{"compound": "Nb6Mg3O11", "space_group": "P-3m1", "system": "Ta_Nb center, 1 in 12", "method": "GGA-PBEsol", "calculated E_gap (HOMO-LUMO) [eV]": 0.122}
{"compound": "2H-tungsten diselenide", "space_group": "P63/mmc", "system": "Hf_W center, 1 in 8", "method": "GGA-PBEsol", "remark": "doubtful: it includes the strain energy of another functional's geometry", "energy of substitution [eV]": -0.89}
{"compound": "Au2Pd3NiTa2", "space_group": "C222", "method": "GGA-PBEsol", "bulk modulus K [GPa]": 231}
{"compound": "magnesium heptaboride", "space_group": "Imma", "system": "Sc_Mg center (12-fold site), 1 in 4", "method": "HSE", "calculated largest energy gap near the Fermi level [eV]": 1.527, "calculated E_gap (HOMO-LUMO) [eV]": 0.000, "measured": "undoped MgB7 (Imma): band gap = 1.9 eV (single crystal, UV-vis spectroscopy)"}
{"compound": "Al4InZn3Sr2", "space_group": "P-4m2", "system": "neutral V_Al center (site 2 of 3), 30-atom cell", "method": "HSE", "DOS within ~0.4 eV of E_F [states/eV per atom]": 0.316}
{"compound": "Hf3NbAl2", "space_group": "P-3m1", "system": "(11-20) surface, 9.5 Å film", "method": "r²SCAN+D3(BJ)", "surface formation energy [J/m^2]": 2.28}
{"compound": "NaLi2InF6", "space_group": "R3", "system": "neutral Li vacancy (site 2 of 2), 40-atom cell", "method": "HSE", "calculated largest energy gap near the Fermi level [eV]": 7.359, "calculated E_gap (HOMO-LUMO) [eV]": 0.000, "cell spin magnetic moment [Bohr magnetons]": 1, "maximum site-projected spin moment [Bohr magnetons]": 0.105}
{"compound": "TmVO4", "space_group": "I41/amd", "method": "PET-OMat-S (machine-learned potential)", "volume [A^3/atom]": 13.3, "measured": "volume = 12.66 Å³/atom (diffraction)"}
{"compound": "magnesium boron nitride", "space_group": "P4/mmm", "system": "Ag_Mg center (4-fold site), 1 in 24", "method": "optB86b-vdW", "remark": "doubtful: the moment doesn't fit the electron count, so bands are partly filled on this k-mesh", "cell spin magnetic moment [Bohr magnetons]": 0.875, "maximum site-projected spin moment [Bohr magnetons]": 0.205}
{"compound": "Ni4Nb(001) surface", "space_group": "Imma", "system": "18.3 Å film", "method": "GGA-PBEsol", "DOS within ~0.2 eV of E_F [states/eV per atom]": 0.682}
{"compound": "ordered Sc0.2In0.8N(100) surface", "space_group": "I4/m", "system": "14.6 Å film", "method": "SCAN+rVV10", "ionization potential [eV]": 4.55}
{"compound": "Sb2SSeI2", "space_group": "Pm", "system": "free-standing 2D crystal, 1 layer", "method": "TASK", "remark": "doubtful", "electron affinity χ [eV]": 3.98}